| Compound | Space group | System | Method | Remark | Result | expt. |
|---|---|---|---|---|---|---|
| TiNb₂Si₂ | #127 | - | HSE06 | doubtful: it includes the strain energy of another functional's geometry | E_f -0.89 eV atom⁻¹ | - |
| In₄AsBi₃ | #215 | - | PBEsol | - | E_f 0.02 eV atom⁻¹ | - |
| Ta₂NbCN₂ | #40 | - | HSE06 | - | E_f -0.99 eV atom⁻¹ | - |
| ordered In₀.₅Ga₀.₂₅Al₀.₂₅Sb₀.₇₅As₀.₂₅ | #1 | under biaxial strain of +1% in the (001) plane | r²SCAN | without LO-TO splitting | highest phonon wavenumber at q = 0 (without LO–TO splitting) 322 cm^-1 | - |
| Sr₄MgO₅ | #139 | - | r²SCAN | - | hole conductivity effective mass (directional harmonic mean) 1.094 m_e | - |
| LaNi₂As₂ | #139 | +1.5% (001) biaxial strain, out-of-plane dimension fixed | PBEsol+DMFT | - | calculated bandgap 0.00 eV | - |
| RuCuGa₂ | #225 | - | SCAN | - | DOS within ~0.2 eV of EF 0.422 states/eV per atom; average electron speed at the Fermi level 6.891 10⁵ m/s | - |
| HfZrAg | P4/nmm | - | MACE-MPA-0 (machine-learned potential) | without LO-TO splitting | highest phonon wavenumber at q = 0 (without LO–TO splitting) 149 cm^-1 | - |
| NbB | #62 | - | PET-OMAD-S (machine-learned potential) | - | mean atomic volume 11.2 Å³ per atom | NbB (Cmcm): volume = 11.39 Å³/atom (diffraction) |
| BaPbF₆ | #148 | under +4.5% shear between [1-100] and [0001] | BLYP | - | calculated smallest direct gap 3.442 eV | - |
| Zn₆SeSTe₄ | #23 | under biaxial strain of -2.4% in the (010) plane | MS-PBEl | - | calculated bandgap 0.47 eV | - |
| SiTe2 | I-42d | -1.6% uniaxial strain along [001] | r²SCAN | - | unit-cell parameter a 6.524 Å; lattice parameter c 9.744 Å; density 4.537 g/cm^3; mean nearest-neighbor separation 2.527 Å; shortest Si nearest-neighbour distance 2.527 Å; first-shell Si bond distance (max.) 2.527 Å | unstrained SiTe2 (phase not stated): density = 4.39 g/cm³ |